Calculated properties

Formula; Symmetry; Theory; Result; measured
MoTc2Si; Fm-3m; r2SCAN; resistivity at 300 K 28 μΩ cm; -
CaF2; Fm-3m; r2SCAN; net moment 0.0 μB per atom; -
LiCrSnSe4; P2/m; r²SCAN+rVV10; "hole mass in the heaviest direction 5.26 mₑ; holes' distance to the next band at their edge 0.07 eV; electrons' least distance to the next band, among the states near their edge 0.97 eV; holes' least distance to the next band, among the states near their edge 0.00 eV"; -
scheelite-type calcium molybdate; I41/a; r2SCAN; volume 13 Å³ per atom; volume = 12.99 Å³/atom (298 K, diffraction)
AuSnSb; P63/mmc; r2SCAN; energy of formation 0.0 eV per atom; -
K3YBi2; P63mc; HSE06; computed least direct gap 1.03 eV; -
Al2BC; R-3m; r2SCAN; energy of formation 0.0 eV per atom; -
SrZn5; P6/mmm; r2SCAN; "density 6.32 g/cm³; states at Fermi level 0.34 per eV per atom"; -